Computed values

Measurements on La3InN (Pm-3m) find a volume of 26.96 Å³/atom (diffraction). We ran r²SCAN+rVV10 on antiperovskite La3InN (Pm-3m) and found that its volume is 27 Å³/atom.

We ran vdW-DF3-opt2 on Ge2OS (P-1, No. 2) and found that its volume is 19 Å³/atom.

We ran r2SCAN on MoFeP2 (P63/mmc) and found that its volume is 13 Å³/atom.

We ran r2SCAN on ScW4N6 (P-31m, No. 162) and found that its volume is 11 Å³/atom.

In the lab, ScGa2 (Imma) shows a volume of 18.06 Å³/atom (diffraction). When ScGa2 (Imma, No. 74) is calculated with PBE, the volume is 18 Å³/atom.

We ran r2SCAN on RhPbP (P4/nmm, No. 129) and found that its volume is 20 Å³/atom.

We ran HSE06+D3 on Be2AsI (I-42d, No. 122) and found that its volume is 20 Å³/atom.

We ran r2SCAN on Zr4Al3C6 (R3m, No. 160) and found that its volume is 12 Å³/atom.

We ran r2SCAN on LaCoCu (P-6m2, No. 187) and found that its volume is 20 Å³/atom.

We ran r²SCAN+rVV10 on Pt2Ag3Au4 (C2/m, No. 12) and found that its volume is 17 Å³/atom.

We ran r²SCAN+rVV10 on Li2PbCl6 (P312, No. 149) and found that its volume is 22 Å³/atom.

We ran r2SCAN on CuTaTc2S4 (P-1, No. 2) and found that its volume is 17 Å³/atom.

When Ag3Bi5I12 (R3, No. 146) (ISPIN = 1) is calculated with r2SCAN, the volume is 42 Å³/atom.

In the lab, Tl2PdCl4 (P4/mmm) shows a volume of 31.39 Å³/atom (diffraction). We ran r²SCAN+rVV10 on Tl2PdCl4 (P4/mmm, No. 123) and found that its volume is 30 Å³/atom.

We ran r²SCAN+rVV10 on YSbI (C2/m, No. 12) and found that its volume is 36 Å³/atom.

We ran r2SCAN on YRhCu4 (F-43m, No. 216) and found that its volume is 14 Å³/atom.

We ran r²SCAN+D4 on YSiTe (P4/nmm) and found that its volume is 24 Å³/atom.

When Tl2SnO3 (Cmcm, No. 63) is calculated with r2SCAN, the volume is 19 Å³/atom.

When La4Gd2O9 (C2/m, No. 12) is calculated with r2SCAN, the volume is 16 Å³/atom.

We ran BEEF-vdW on TiNiGe (Pnma, No. 62) and found that its volume is 14 Å³/atom.

In the lab, Na2MgSn (P63/mmc) shows a volume of 27.85 Å³/atom (293 K, diffraction). When Na2MgSn (P63/mmc, No. 194) is calculated with r²SCAN+rVV10, the volume is 27 Å³/atom.

We ran r2SCAN on Rb3GaTe3 (C2/m) and found that its volume is 44 Å³/atom.

When TaPtSi (Pnma) is calculated with r²SCAN+rVV10, the volume is 15 Å³/atom.

We ran r2SCAN on Li2BeCl4 (Fd-3m, No. 227) and found that its volume is 18 Å³/atom.

When RaPdAs (P213, No. 198) is calculated with r2SCAN, the volume is 27 Å³/atom.

We ran r2SCAN on Rb5GdO4 (Pmmn) and found that its volume is 25 Å³/atom.

Measurements on CuTe2Br (P21/c) find a volume of 28.44 Å³/atom (diffraction). When CuTe2Br (P21/c, No. 14) is calculated with r²SCAN+rVV10, the volume is 29 Å³/atom.

When Zr7Pd13 (C2/m, No. 12) is calculated with r2SCAN, the volume is 17 Å³/atom.

In the lab, ZnSO4 (Pnma) shows a volume of 11.48 Å³/atom (diffraction). When ZnSO4 (Pnma) is calculated with r²SCAN+rVV10, the volume is 11 Å³/atom.

As measured, KPrTe2 (R-3m) has a volume of 37.21 Å³/atom (diffraction). When KPrTe2 (R-3m) is calculated with r²SCAN+rVV10, the volume is 38 Å³/atom.

When CsCu4TeSe2 (P4/mmm, No. 123) is calculated with r2SCAN, the volume is 22 Å³/atom.

When La2PtAu (Fm-3m, No. 225) is calculated with r²SCAN+rVV10, the volume is 25 Å³/atom.